First-principles data

- SnSbTe₃ in R3m: r²SCAN+rVV10 bulk modulus 32 GPa
- Y₈C₃O₂ in C2/m: DFT-r2SCAN bulk modulus 85 GPa
- Sc2AgIn in Fm-3m: DFT-r2SCAN bulk modulus 81 GPa
- FeCoSn₂ in P2/m: DFT-r2SCAN bulk modulus 107 GPa
- Ag₂HfF₆ in P6̄2m: DFT-r2SCAN bulk modulus 89 GPa
- CoB in Pnma: r²SCAN+rVV10 bulk modulus 332 GPa
- MoAlB MAB phase in Cmcm: DFT-r2SCAN bulk modulus 225 GPa; vs observed: bulk modulus 232.9 GPa (layered orthorhombic MoAlB, ceramic, 300 K, resonant ultrasound spectroscopy)
- TaW₇ in P4/mmm: DFT-r2SCAN bulk modulus 305 GPa